| crystal | space group | system | expt. | functional | volume [Å³ per atom] |
|---|---|---|---|---|---|
| UZrO4Cl2 | Amm2 | - | - | r2SCAN+rVV10 | 17.9 |
| SrGeOSe₂ | P2₁2₁2₁ | - | - | r2SCAN | 24.9 |
| Li₂Cu₅S₅ | P3m1 | no spin | - | r2SCAN | 15.7 |
| RbFeTiO₄ | P321 | - | - | r2SCAN+U | 18.4 |
| Hf₄CuIn₂ | Cmmm | - | - | r2SCAN | 20.1 |
| Be₂(CO₃)F₂ | Cmm2 | - | - | r2SCAN | 12.3 |
| half-Heusler TiNiSn | F4̄3m | - | volume 17.47 Å³/atom (diffraction) | PBE | 17.6 |
| Ir₂ZnB₂ | I4/mmm | - | volume 11.08 Å³/atom (diffraction) | r2SCAN | 11.1 |
| Ni₆B₂P | P6̄2m | - | - | r2SCAN | 9.4 |
| CaVSi2O6 | C2/c | - | - | r2SCAN | 11.2 |
| Rb₂Be₂PtSe₄ | C2/m | - | - | r2SCAN+rVV10 | 23.7 |
| K₂CrSe₂ | Cmcm | - | - | PBE | 30.5 |
| LiAlCrVO₇ | C2 | - | - | r2SCAN | 11.2 |
| CsCdSb | I4₁md | - | - | HSEsol | 36.9 |
| NaAlSe₂ | I4̄2d | - | NaAlSe2 (C2/c): volume 24.88 Å³/atom (diffraction) | HSE06 | 26.6 |
| Si₂N₃H | Cmc2₁ | - | - | r2SCAN | 10.0 |
| Fe₃V₅O₁₂ | R3 | - | - | r2SCAN+U | 10.1 |
| Li₄OsTaO₇ | P1 | - | - | r2SCAN | 9.9 |
| kuksite (Pb₃Zn₃(TeO₆)(PO₄)₂) | - | - | volume 13.74 Å³/atom (293 K, diffraction) | r2SCAN+rVV10 | 13.6 |
| Y₄Pt₃Hg | Pm | - | - | r2SCAN | 23.0 |
| Sr₂LuRuO₆ double perovskite | - | - | volume 13.36 Å³/atom (diffraction) | PBE | 13.6 |
| Ag₂BaSiS₄ | I4̄2m | - | - | r2SCAN | 23.1 |
| Co(IO3)3 | R3 | - | - | r2SCAN+rVV10 | 17.4 |
| Ta₂Ni₉Be | P3̄m1 | - | - | PBEsol | 11.2 |
| Cs₂Zn₃Si₂Se₈ | C2 | - | - | r2SCAN+rVV10 | 25.7 |
| Y₂Pt₂Cu₁₅ | C2/m | - | - | r2SCAN | 13.8 |
| PaUTiO₆ | Pc | - | - | r2SCAN | 12.6 |
| Ca4Mn | P-3m1 | - | - | r2SCAN | 37.0 |
| KAu | Cmcm | - | - | PBE | 34.0 |
| MnF4 | P-1 | - | - | HSE06 | 12.7 |
| Cs2PdSe4 | C2/m | - | - | r2SCAN+rVV10 | 32.8 |
| KAuI₂ | P2₁/c | - | - | r2SCAN+rVV10 | 37.3 |